Calculations on BaTi5O11 [P21/c] with r2SCANh yield a lattice parameter a of 7.524 Å, a b-axis lattice constant of 14.052 Å, a c-axis length of 9.917 Å and a lattice parameter β of 130.27 deg.

Calculations on ZrAu2 [I4/mmm] with optB86b-vdW yield a total magnetic moment per atom of 0.0 μB/atom.

With GGA-PBE, we obtain for CsDyCdSe3 [Cmcm] a heat of formation of -1.4 eV/atom.

With optB86b-vdW, we obtain for tetragonal KO2 [I4/mmm] a V/N of 17 Å3/atom. In the lab, it shows a volume of 18.16 Å³/atom (diffraction).

Calculations on phenakite (Be2SiO4) with AM05 yield a V/N of 9 Å3/atom. In the lab, Be2SiO4 (R-3) shows a volume of 8.82 Å³/atom (diffraction).

Calculations on KIn(TeO3)2 [Pnma] with rVV10 yield a lattice parameter a of 13.367 Å, a b-axis lattice constant of 5.945 Å and a c-axis length of 8.272 Å. As measured, it has a = 13.304, b = 5.834, c = 8.251 Å (298 K, diffraction, on the paper's own axes).

Calculations on chalcopyrite CdSiAs2 [I-42d] with r2SCANh yield a heat of formation of -0.2 eV/atom. Measurements on it find a formation enthalpy of -0.193 eV/atom.

Calculations on marcasite-type RuSb2 [Pnnm] with PBE0 yield a heat of formation of -0.5 eV/atom. As measured, RuSb2 (Pnnm) has a formation enthalpy of -50.4 kJ/mol (give or take 0.016, by direct synthesis calorimetry).

Calculations on UB2 [P6/mmm] with r2SCAN0 yield a μ_spin(U) of 1.34 μ_B.

With r2SCAN0, we obtain for fcc Ca [Fm-3m] a TD of 259 K. When it is measured, the Debye temperature is 230 K (fcc, low-temperature value).

Calculations on Mo with OFR2 yield a shear modulus (isotropic average) of 125 GPa, an E_iso of 326 GPa, an isotropic transverse contraction ratio of 0.305, an elastic stiffness c11 of 491 GPa, an elastic stiffness c12 of 172 GPa and an elastic stiffness c13 of 172 GPa. In the lab, Mo (Im-3m) shows a shear modulus of 117 GPa (297 K), a Young's modulus of 325 GPa (bcc), a Poisson's ratio of 0.293 (bcc), a C11 of 465 GPa (body-centered cubic, quoted earlier experiment) and a C12 of 179 GPa (single crystal).

Calculations on α-MnS [Fm-3m] with MS2 yield a lattice parameter a of 5.147 Å. Measurements on MnS (Fm-3m) find a = 5.233 Å (α, NaCl type).